According to SevenNet-l3i5 (machine-learned potential), La<sub>6</sub>Cu<sub>2</sub>ZnAg<sub>3</sub> [#107] has a K<sub>0</sub> of 50 GPa. According to LAK, carbon diselenide [#164] (remark: doubtful: it includes the strain energy of another functional's geometry) has an energy relative to the Pbcn phase of 1039 meV/atom. At the MACE-MPA-0 (machine-learned potential) level, MgMn<sub>3</sub>SeTe<sub>3</sub> [#38] (remark: not the ground state) shows a ΔE<sub>f</sub> of -0.39 eV atom⁻¹. At the DFT (PBEsol) level, MgTlO<sub>6</sub>Br [#149] (remark: doubtful: two programs disagree under PBEsol) shows a computed band gap E<sub>g</sub> of 0.00 eV. At the HSE06 hybrid DFT level, K<sub>4</sub>CuCl<sub>5</sub> [#160] shows a ΔE<sub>f</sub> of -1.62 eV atom⁻¹. At the DFT (PBEsol) level, Mn2Fe3Pt3 [R3m] (at 12 GPa) (remark: doubtful: the cells may be in different spin or electronic states, so their differences needn't come from the stated change) shows an a-axis length of 2.596 Å, a lattice parameter c of 49.66 Å, a ρ<sub>calc</sub> of 14.83 g/cm3, a mean nearest-neighbour (NN) spacing of 2.477 Å, a min. Pt–1NN distance of 2.596 Å and a maximum distance from Pt to its first-shell neighbors of 2.640 Å. At the r2SCAN+SOC level, TaHf<sub>7</sub>N<sub>4</sub> [#156] shows a mean density of states in a window of roughly ±0.4 eV centred on E<sub>F</sub> of 0.522 states/eV per atom. According to vdW-DF3-opt2, C<sub>28</sub>H<sub>16</sub>N<sub>2</sub> [#15] (1.5 GPa) has a volume of 9.0 Å³ per atom. When C28H16N2 (C2/c) at ambient pressure is measured, the volume is 10.38 Å³/atom (190 K, diffraction). At the BLYP level, Ti2Rh [I4/mmm] (+3% uniaxial strain along [001]) shows a computed band gap E<sub>g</sub> of 0.00 eV. In the lab, unstrained Ti2Rh (phase not stated) shows a band gap of 0 eV (a metal, no gap). According to DFT (PBEsol), Ge<sub>3</sub>Si<sub>3</sub>N<sub>8</sub> [#174] has a K<sub>0</sub> of 210 GPa. At the SevenNet-l3i5 (machine-learned potential) level, HfTi<sub>2</sub>Se<sub>6</sub> [#12] shows a Voigt–Reuss–Hill shear modulus of 14.86 GPa, an E<sub>Hill</sub> of 40.73 GPa, a ν<sub>VRH</sub> of 0.370, a longitudinal sound velocity v<sub>l</sub> (polycrystalline) of 3.575 km s⁻¹, a transverse sound velocity v<sub>t</sub> of the polycrystalline aggregate of 1.621 km s⁻¹ and a Debye temperature Θ<sub>D</sub> from the average sound velocity of 187.6 K. According to PET-OMat-S (machine-learned potential), FeRh<sub>5</sub>Ni<sub>2</sub> [#139] has a Voigt–Reuss–Hill shear modulus of 120.4 GPa, an E<sub>Hill</sub> of 299.6 GPa, an elastic stiffness constant C<sub>11</sub> of 308.0 GPa, an elastic stiffness constant C<sub>12</sub> of 135.4 GPa, an elastic stiffness constant C<sub>13</sub> of 145.7 GPa and an elastic stiffness constant C<sub>33</sub> of 290.0 GPa. According to optB88-vdW, RbCuF<sub>6</sub> [#166] (in the RbAgF<sub>6</sub> lattice) (remark: doubtful: the gap is so narrow that the bands may be inverted) has a hole effective mass (harmonic mean over directions) of 4.620 m_0. At the DFT-LDA level, FeN [F-43m] (on the lattice of ZnN) shows a mean density of states in a window of roughly ±0.2 eV centred on E<sub>F</sub> of 0.956 states/eV per atom, an average Fermi velocity of 2.801 10⁵ m/s and a maximum local spin moment of 0.000 Bohr magnetons. According to HSE06+D3(BJ), C<sub>10</sub>H<sub>10</sub>Br<sub>4</sub>N<sub>2</sub>Zn [#14] has a computed band gap E<sub>g</sub> of 2.84 eV. According to HSE12+SOC, MgCa [#221] has a mean density of states in a window of roughly ±0.2 eV centred on E<sub>F</sub> of 0.600 states/eV per atom, a Voigt–Reuss–Hill shear modulus of 15.26 GPa, an E<sub>Hill</sub> of 38.23 GPa, an elastic stiffness constant C<sub>11</sub> of 33.92 GPa, an elastic stiffness constant C<sub>12</sub> of 21.70 GPa and an elastic stiffness constant C<sub>44</sub> of 27.66 GPa. At the MS-B86bl level, V<sub>2</sub>GeO<sub>6</sub> [#12] (moments aligned ferromagnetically) shows a net magnetic moment μ of 0.22 μB per atom. At the HSE06 hybrid DFT level, NaScTe<sub>2</sub> [#166] (remark: without LO-TO splitting) shows an ω<sub>max</sub>(Γ) of 255 cm^-1. At the rev-vdW-DF2 level, Ti<sub>2</sub>TaS<sub>2</sub>Se<sub>4</sub> [#156] shows a volume of 21.5 Å³ per atom. According to vdW-DF2, LaAg<sub>2</sub>InO<sub>2</sub>Se<sub>2</sub> [#99] has a volume of 21.9 Å³ per atom. At the rev-vdW-DF2 level, VFeNi<sub>2</sub> [#123] (under biaxial strain of +1% in the (001) plane, other dimensions fixed) (remark: doubtful) shows a net magnetic moment μ of 0.22 μB per atom. According to DFT-LDA, In<sub>2</sub>B<sub>2</sub>Al<sub>3</sub>As<sub>7</sub> [#160] (under biaxial strain of -3% in the (0001) plane, other dimensions fixed) has an E(ε) − E(0) of 22.56 meV/atom and an average in-plane stress (tensile positive) of -5.928 GPa. At the rVV10 level, C<sub>12</sub>H<sub>4</sub>At<sub>4</sub>Se<sub>2</sub>S<sub>4</sub> [#2] (remark: doubtful: the cell isn't fully relaxed) shows a computed band gap E<sub>g</sub> of 0.00 eV. According to BEEF-vdW, La<sub>3</sub>YAu<sub>4</sub>Pb<sub>4</sub> [#12] has a volume of 28.0 Å³ per atom.